Within PBEsol, B2 ruthenium aluminide (Pm-3m) (-0.8% uniaxial deformation along [001]) is found to have a volume of 13 Å³ per atom. Measurements on unstrained RuAl (Pm-3m) find a volume of 13.39 Å³/atom (diffraction).
orthorhombic MoS$_{8}$W$_{3}$ (Imm2) (-1.2% uniaxial deformation along [001]) was studied in PET-OMAD-S+D3(BJ) (machine-learned potential), where its volume equals 16 Å³ per atom.
hexagonal BeSiZr (P6$_{3}$/mmc) ((11-20)-plane biaxial strain: -3%) was studied in PBEsol, where its volume equals 14 Å³ per atom.
Within PBEsol, MnPd (P4/mmm) is found to have a volume of 14 Å³ per atom. When it is measured, the volume is 14.84 Å³/atom (diffraction).
Within PET-MAD-S 1.6 (machine-learned potential), ZrNb5N6 (Cmmm) (at 3 GPa) is found to have a volume of 11 Å³ per atom.
tetragonal InLa$_{4}$Si$_{4}$Sn (P4/m) (at 1.5 GPa) was studied in r²SCAN, where its volume equals 25 Å³ per atom.
ZnTe (F-43m) (-1.5% uniaxial strain along [110]) was studied in r²SCAN, where its volume equals 28 Å³ per atom. Measurements on unstrained ZnTe (F-43m) find a volume of 28.22 Å³/atom (diffraction).
Within PBE, trigonal Al$_{2}$CaGe$_{2}$ (P-3m1) (+0.8% uniaxial deformation along [0001]) is found to have a volume of 22 Å³ per atom. Measurements on unstrained Al2CaGe2 (P-3m1) find a volume of 21.68 Å³/atom (293 K, diffraction).
Within PBE, Sr2CdAlBi4 (I-4m2) (-1.5% biaxial strain in the (001) plane) is found to have a volume of 31 Å³ per atom.
Within MACE-MPA-0 (machine-learned potential), CuAu-ordered GaInSb$_{2}$ (-1.2% uniaxial deformation along [100]) is found to have a volume of 33 Å³ per atom.
Within PET-MAD-S 1.6 (machine-learned potential), monoclinic S$_{8}$SnTiZr$_{2}$ (C2/m) ((100)-plane biaxial strain: +2.4%) is found to have a volume of 24 Å³ per atom.
Within MACE-MPA-0+D3(BJ) (machine-learned potential), monoclinic O$_{8}$Ti$_{3}$V (Cm) is found to have a volume of 12 Å³ per atom.